First-principles data

## monoclinic N4OSSi2Ti2 in Cm, monoclinic, -1.5% biaxial strain in the (001) plane
GGA-PBE results
lattice parameter a: 5.256 angstrom
b: 9.708 angstrom
lattice constant c: 5.200 angstrom
calculated density: 3.247 g/cm³
mean nearest-neighbour (NN) spacing: 1.788 angstrom
shortest Ti–neighbor distance in the first coordination shell: 1.860 angstrom

## orthorhombic AgCl5Na4 in Immm, orthorhombic, -0.5% uniaxial strain along [010]
GGA-PBE results
lattice parameter a: 4.027 angstrom
b: 5.635 angstrom
lattice constant c: 20.00 angstrom
calculated density: 2.759 g/cm³
mean nearest-neighbour (NN) spacing: 2.818 angstrom
shortest Na–neighbor distance in the first coordination shell: 2.818 angstrom

## La2ScAlO6 in R-3, +2% biaxial strain in the (0001) plane
GGA-PBEsol results
lattice parameter a: 5.667 angstrom
lattice constant c: 13.19 angstrom
calculated density: 6.053 g/cm³
mean nearest-neighbour (NN) spacing: 2.048 angstrom
shortest La–neighbor distance in the first coordination shell: 2.424 angstrom
d_max from La to its first coordination shell: 2.424 angstrom

## GdLa2Cd2As6 in C2/m
PBE+U results
lattice parameter a: 21.80 angstrom
b: 4.095 angstrom
lattice constant c: 12.29 angstrom
β angle of the conventional unit cell: 100.8 degrees

## trigonal Al2Si2Y in P-3m1, trigonal, at 6 GPa
GGA-PBEsol results
lattice parameter a: 4.088 angstrom
lattice constant c: 6.361 angstrom
calculated density: 3.590 g/cm³
mean nearest-neighbour (NN) spacing: 2.530 angstrom
shortest Al–neighbor distance in the first coordination shell: 2.447 angstrom
d_max from Al to its first coordination shell: 2.482 angstrom
measured: Al2Si2Y (P-3m1) at ambient pressure: a = 4.195, c = 6.581 Å (powder, X-ray diffraction)

## Pb3ZrTi2O9 in Pmm2, +1% biaxial strain in the (010) plane
r²SCAN results
lattice parameter a: 4.019 angstrom
b: 11.75 angstrom
lattice constant c: 4.364 angstrom
calculated density: 7.678 g/cm³
mean nearest-neighbour (NN) spacing: 2.023 angstrom
shortest O–neighbor distance in the first coordination shell: 1.755 angstrom

## trigonal CIn2OTi4 in P-3m1, trigonal
GGA-PBEsol results
lattice parameter a: 3.091 angstrom
lattice constant c: 13.86 angstrom
calculated density: 6.500 g/cm³
mean nearest-neighbour (NN) spacing: 2.310 angstrom
shortest O–neighbor distance in the first coordination shell: 2.100 angstrom
d_max from O to its first coordination shell: 2.100 angstrom

## trigonal Ga3InSe4 in P3m1, trigonal
PBE+D3(BJ) results
lattice parameter a: 3.837 angstrom
lattice constant c: 16.09 angstrom
calculated density: 5.178 g/cm³
mean nearest-neighbour (NN) spacing: 2.517 angstrom

## tetragonal O8ScSi2Ta in I-4m2, tetragonal
LDA results
lattice parameter a: 6.440 angstrom
lattice constant c: 5.884 angstrom
calculated density: 5.581 g/cm³
mean nearest-neighbour (NN) spacing: 1.694 angstrom

## tetragonal LuNbO8Si2 in I-4m2, tetragonal, -1.5% biaxial strain in the (001) plane
GGA-PBEsol results
lattice parameter a: 6.493 angstrom
lattice constant c: 5.982 angstrom
calculated density: 5.952 g/cm³
mean nearest-neighbour (NN) spacing: 1.704 angstrom
shortest Lu–neighbor distance in the first coordination shell: 2.118 angstrom
d_max from Lu to its first coordination shell: 2.325 angstrom

## tetragonal HfO6SnSr2 in P4/mmm, tetragonal, at 5 GPa
GGA-PBEsol results
lattice parameter a: 4.051 angstrom
lattice constant c: 8.047 angstrom
calculated density: 7.149 g/cm³
mean nearest-neighbour (NN) spacing: 2.181 angstrom
shortest Sr–neighbor distance in the first coordination shell: 2.842 angstrom
d_max from Sr to its first coordination shell: 2.868 angstrom

## ScAlBN3 in P-3m1
r²SCAN results
lattice parameter a: 3.524 angstrom
lattice constant c: 11.52 angstrom
calculated density: 3.344 g/cm³
mean nearest-neighbour (NN) spacing: 1.749 angstrom